Task: estimate the SevenNet-l3i5 (machine-learned potential) result for LaYAl2Se6 [R32].
Answer: V/N 23.9 Å³ per atom

Q: What does DFT (PBE) give for HZO [No. 7]?
A: The V/N is 11.4 Å³ per atom.

Q: What does PET-OMat-S (machine-learned potential) give for In2GaN3 [Pm]?
A: The V/N is 14.6 Å³ per atom.

Task: estimate the GFN1-xTB (tight binding) result for Sn2SiGe3 [No. 8] (uniaxial [010] strain of +1.5%).
Answer: V/N 26.4 Å³ per atom

Q: What does DFT (PBEsol) give for Ir5CoSi2Ge [No. 6]?
A: The V/N is 13.6 Å³ per atom.

Task: estimate the DFT (PBE) result for MgHfOs2C4 [No. 99].
Answer: V/N 12.1 Å³ per atom

Task: estimate the DFT (PBE) result for Hf4ZrC2N3 [Imm2] (-3% biaxial strain in the (001) plane).
Answer: V/N 11.6 Å³ per atom

Task: estimate the PET-OMat-S+D3(BJ) (machine-learned potential) result for BiSbTe3 [No. 160] (P = 3 GPa).
Answer: V/N 30.7 Å³ per atom

Q: What does MACE-MPA-0 (machine-learned potential) give for Sc3Y2Al3N8 [Cm]?
A: The V/N is 11.6 Å³ per atom.

Task: estimate the GFN1-xTB (tight binding) result for SiGe [P63/mmc].
Answer: V/N 18.6 Å³ per atom

In experiments on ZnS (P63mc), the volume is 19.81 Å³/atom (4-layer polytype, diffraction).
Q: What does PET-OMat-S+D3(BJ) (machine-learned potential) give for 4H-zinc sulfide (initially P63mc, polymorph 2)?
A: The V/N is 19.5 Å³ per atom.

When VN (Fm-3m) is measured, the volume is 8.77 Å³/atom (diffraction).
Task: estimate the CHGNet 0.3.0 (machine-learned potential) result for WC-type vanadium nitride.
Answer: V/N 8.6 Å³ per atom

In the lab, GaN (P63mc) shows a volume of 11.52 Å³/atom (diffraction).
Q: What does r2SCAN+D4 give for rock-salt gallium nitride [No. 225]?
A: The V/N is 9.3 Å³ per atom.

Q: What does DFT (PBE) give for Zr3CoAl2B [No. 227]?
A: The V/N is 16.6 Å³ per atom.

Task: estimate the DFT (PBE) result for W6PtAl [No. 200] (biaxially strained by +1% in the (001) plane).
Answer: V/N 16.1 Å³ per atom

Q: What does DFT (r2SCAN) give for WCu [R-3m]?
A: The V/N is 14.1 Å³ per atom.

Measurements on Mg3Ru2 (P4132) find a volume of 16.68 Å³/atom (293 K, diffraction).
Task: estimate the SevenNet-l3i5 (machine-learned potential) result for Mg3Ru2 [P4132].
Answer: V/N 16.9 Å³ per atom

Task: estimate the DFT (LDA) result for Hf3ZrO8 [No. 115].
Answer: V/N 10.6 Å³ per atom

Measurements on TaN (P-62m) find a volume of 11.34 Å³/atom (diffraction).
Task: estimate the DFT (PBEsol) result for tantalum nitride [No. 189].
Answer: V/N 11.2 Å³ per atom

Q: What does MACE-MPA-0 (machine-learned potential) give for MgZnSi2O6 [R3]?
A: The V/N is 9.2 Å³ per atom.

Task: estimate the MACE-MPA-0 (machine-learned potential) result for HfSi2GeO8 [No. 2].
Answer: V/N 9.4 Å³ per atom

Q: What does BLYP give for RbMg2AsSe [No. 119]?
A: The V/N is 34.3 Å³ per atom.

Q: What does r2SCAN+rVV10 give for HfPdSe4 [No. 10]?
A: The V/N is 23.2 Å³ per atom.

Q: What does MACE-MPA-0 (machine-learned potential) give for Ga3NAs2 [No. 156] (uniaxial [0001] strain of +1%)?
A: The V/N is 19.6 Å³ per atom.

When IrO2 (P42/mnm) is measured, the volume is 10.68 Å³/atom (diffraction).
Q: What does PET-OMAD-S (machine-learned potential) give for rutile-type iridium oxide?
A: The V/N is 10.5 Å³ per atom.

Task: estimate the DFT (PBEsol) result for antiperovskite Sr3SnO [No. 221].
Answer: V/N 26.6 Å³ per atom

Q: What does DFT (PBEsol) give for HfZrTa2Si4 [Pmm2]?
A: The V/N is 16.5 Å³ per atom.

Task: estimate the PBE+D3(BJ) result for GeBi2I2 [No. 166] (biaxially strained by +1.2% in the (0001) plane).
Answer: V/N 34.0 Å³ per atom

When unstrained SrTiO3 (Pm-3m) is measured, the volume is 11.91 Å³/atom (diffraction).
Task: estimate the DFT (PBE) result for cubic SrTiO3 [Pm-3m] (-1.5% biaxial strain in the (001) plane).
Answer: V/N 12.0 Å³ per atom

Q: What does DFT (PBEsol) give for PtCo2Ni [No. 156]?
A: The V/N is 11.9 Å³ per atom.

Task: estimate the PET-OMAD-S (machine-learned potential) result for Ga2InBi3 [No. 164].
Answer: V/N 26.8 Å³ per atom

Task: estimate the SevenNet-l3i5 (machine-learned potential) result for Ta3Ru2 [No. 123] (P = 3 GPa).
Answer: V/N 16.3 Å³ per atom